When ZrHf3S5Se3 [Cm, monoclinic] (+1% biaxial strain in the (100) plane) is calculated with r2SCAN+D3(BJ), the lattice parameter along the a axis is 24.84 Å, the cell length b is 3.721 Å, the c-axis length is 6.439 Å, the ρ is 5.905 g/cm³, the mean nearest-neighbor separation is 2.581 Å and the shortest bond length from Zr to its first coordination sphere is 2.563 Å.

When RuLiN [P63mc, hexagonal] (+1.6% biaxial strain in the (0001) plane) is calculated with PBE0, the calculated minimum direct energy gap is 2.000 eV.

When a sheet of GaSb3SeTe5 is calculated with DFT-PBEsol (remark: without LO-TO splitting), the top zone-centre optical mode is 189 cm^-1.

We ran DFT-PBE on antifluorite PbMg2 (+2% uniaxial strain along [110]) and found that its average volume per atom is 27.9 Å3/atom. Experiment gives unstrained PbMg2 (Fm-3m) a volume of 26.62 Å³/atom (diffraction).

We ran DFT-PBEsol on Ca4GeBr4 [P-43m, cubic] and found that its lattice parameter along the a axis is 6.772 Å, its ρ is 2.955 g/cm³ and its mean nearest-neighbor separation is 2.910 Å.

We ran PET-OMAD-S (machine-learned potential) on Sn2Cu5Ag [Pmm2, orthorhombic] (-1.6% biaxial strain in the (001) plane) and found that its average volume per atom is 14.4 Å3/atom.

When SnCdO2 [P4mm, tetragonal] (at 0.5 GPa) is calculated with r2SCAN+D3(BJ), the average volume per atom is 16.5 Å3/atom.

We ran DFT-PBEsol on Hg2Cd2SeSTe2 [Pmm2, orthorhombic] (-1.5% biaxial strain in the (010) plane) and found that its maximum first-shell bond length around selenium is 2.694 Å and its out-of-plane strain normal to (010) is 1.503 %.

We ran DFT-PBEsol on Zr2HfBa3O9 [Cmmm, orthorhombic] and found that its lattice parameter along the a axis is 5.907 Å, its cell length b is 17.72 Å, its c-axis length is 4.177 Å, its ρ is 6.964 g/cm³, its mean nearest-neighbor separation is 2.259 Å and its shortest bond length from Hf to its first coordination sphere is 2.079 Å.

When cubic GaAs is calculated with GW (G₀W₀@PBE), the calculated band gap is 0.85 eV. As measured, it has a band gap of 1.42 eV (300 K, bulk).

We ran r2SCAN+rVV10 on MgCo2O4 [Pmmn] (-3.6% biaxial strain in the (100) plane) and found that its energy difference ΔE with respect to the unstrained lattice is 31.49 meV atom⁻¹ and its avg. in-plane stress (+ = tension) is -15.62 GPa.

We ran DFT-PBEsol on TiCuF6 [P-1, triclinic] and found that its average volume per atom is 13.2 Å3/atom.

We ran DFT-PBE on Y2ZnO4 [R3m] and found that its average volume per atom is 14.8 Å3/atom.

We ran PBEsol+U on SnCd3S2Se2 [P3m1, trigonal] and found that its conduction-band effective mass is 0.21 m0.

When zinc-blende CdS is calculated with DFT-HSE06, the calculated minimum direct energy gap is 1.835 eV. When it is measured, the band gap is 2.42 eV (sphalerite, 298 K).

When ReTiS2Se2 [P-6m2, hexagonal] (-2.25% biaxial strain in the (0001) plane) is calculated with DFT-PBE (remark: doubtful), the net magnetic moment μ is 0.00 μB per atom.

We ran DFT-PBEsol on cubic SrF2 [Fm-3m] and found that its average volume per atom is 15.9 Å3/atom. As measured, it has a volume of 15.54 Å³/atom (diffraction).

When NbNaO3 [Pnma, orthorhombic] is calculated with PET-MAD-S 1.6 (machine-learned potential), the average volume per atom is 11.7 Å3/atom. When NbNaO3 (Pbcm) is measured, the volume is 11.88 Å³/atom (diffraction).

When SrTi2SnO6 [P4/mmm] (at 4.5 GPa) is calculated with DFT-r2SCAN, the dilatation ΔV/V is -2.228 %.

We ran DFT-PBEsol on Zn2Cd2S3Se [P3m1, trigonal] and found that its average volume per atom is 22.6 Å3/atom.

We ran rev-vdW-DF2 on Ge2BiGaS5 [P3m1] (at 1.5 GPa) and found that its average volume per atom is 20.6 Å3/atom.

When Zn5CdS6 [P3m1, trigonal] is calculated with PBE0@PBE, the calculated minimum direct energy gap is 3.338 eV.

When MgGeN2 [P3m1, trigonal] is calculated with DFT-PBEsol (remark: doubtful: two programs disagree under PBEsol), the formation energy is -0.45 eV per atom.

We ran DFT (LDA) on rock-salt SnTe [Fm-3m] (+2% biaxial strain in the (001) plane, other dimensions held) and found that its energy difference ΔE with respect to the unstrained lattice is 10.37 meV atom⁻¹ and its avg. in-plane stress (+ = tension) is 2.604 GPa.